Compound; Symmetry; Case; Method; Remark; Result; measured
Ga3Sb2P; Imm2; (010) surface, 6.2 Å film; DFT (PBE); doubtful: it includes the strain energy of another functional's geometry; surface energy σ 0.52 J/m2; -
Hf5ZrN6; P2/m; C substituting for N (site 1 of 4), 16.7% C; r2SCAN meta-GGA; -; electronic DOS in a window of about ±0.4 eV centered on the Fermi energy 0.264 states/eV per atom; -
In6AlGaN8; Cm; -; PW91; -; effective mass of electrons 0.11 m_0; -
IrCu5; C2/m, no. 12; (100) slab, 12.5 Å film; DFT (PBEsol); -; surface energy σ 1.79 J/m2; -
GST124 (GeSb2Te4); R3m, no. 160; 2D form, 1 layer; HSE06 hybrid DFT; doubtful; ionization energy 5.45 eV; -
Ge7Si3; Cm, no. 8; Bi substitutional on Si (site 2 of 3), 1 in 9; RPBE; -; computed HOMO-LUMO gap 0.000 eV; -
In4Te2SeS; Pm, no. 6; 2D form, 2 layers; r2SCAN+SOC; -; effective mass of electrons 0.20 m_0; -
GaAlSb2; Cm; (010) surface, 11.0 Å film; DFT-LDA; -; ionization energy 4.75 eV; -
c-boron arsenide; -; (110) slab, 6.7 Å film; PBE+D3(BJ); -; ionization energy 5.20 eV; -
RuCo2NiSi8; Cmmm; -; r2SCAN meta-GGA; -; "a-axis lattice constant 7.595 Å; b 10.99 Å; cell length c 3.787 Å; mass density 5.275 g/cm3; mean nearest-neighbor separation 2.312 Å; mean bond length at the Co site for 8-fold coordination 2.303 Å"; -
ytterbium telluride (YbTe); Fm-3m, no. 225; -; r2SCAN meta-GGA; -; average volume per atom 30.9 A^3/atom; volume = 32.25 Å³/atom (diffraction)
Sc3AlN4; R-3m, no. 166; neutral Sc vacancy (site 1 of 2), 32-atom cell; r2SCAN+D3(BJ)-ATM; doubtful: the moment doesn't fit the electron count, so bands are partly filled on this k-mesh; "computed widest gap in the density of states around EF 0.943 eV; computed HOMO-LUMO gap 0.000 eV"; -
open-framework silicon (Si24); Cmcm, no. 63; -; PBE0; -; "computed widest gap in the density of states around EF 1.747 eV; computed HOMO-LUMO gap 1.747 eV"; band gap = 1.3 eV (orthorhombic o-Si24 (CAS zeolite type), quasidirect, approximate)
GaAl3O6; R3; Sn substituting for Al (site 2 of 3), 8.33% Sn; SCAN; -; "computed widest gap in the density of states around EF 3.529 eV; computed HOMO-LUMO gap 0.127 eV"; GaAl3O6 (alloy, R-3c): band gap = 7.88 eV (film, XPS energy-loss onset)
In3Ga2P3As2; Cm, no. 8; (010) slab, 8.3 Å film; HSE06@PBE; -; computed energy gap 1.78 eV; -
Ba2TiPbO6; P4mm, no. 99; neutral F in an interstitial position, 30-atom cell; r2SCAN meta-GGA; -; maximum displacement of a host atom from its unrelaxed position 1.897 Å; -
tetragonal magnesium fluoride; -; (001) slab, 6.0 Å film; PW91; -; computed minimum direct band gap 6.280 eV; bulk MgF2 (P42/mnm): band gap = 12.4 eV (reflectance)
RuCo6; C2/m, no. 12; (100) slab, 7.8 Å film; DFT (PBEsol); -; vacuum work function 4.54 eV; -
Cu3Al4; C2/m, no. 12; -; DFT (PBE); -; formation enthalpy -0.11 eV atom⁻¹; -
BaZrTe6; Amm2, no. 38; -; PBE+D3(BJ); -; "a-axis lattice constant 4.307 Å; b 4.325 Å; cell length c 26.02 Å"; -
zirconium diphosphide (ZrP2); Pnma, no. 62; (010) slab, 5.2 Å film; RPBE; -; ionization energy 3.88 eV; -
GaAlO3; Cm, no. 8; Pb substitutional on Al (4-fold site), 25% Pb; DFT (PBE); doubtful; "net spin magnetic moment per cell 0.341 μB; maximum local spin moment 0.069 μB"; -
niobium disilicide (NbSi2); P3212, no. 153; neutral Si vacancy, 27-atom cell; r2SCAN meta-GGA; -; maximum displacement of a host atom from its unrelaxed position 0.101 Å; -
WCrO6; P4/n, no. 85; 2D form, 2 layers; HSE06 hybrid DFT; doubtful; computed minimum direct band gap 0.789 eV; -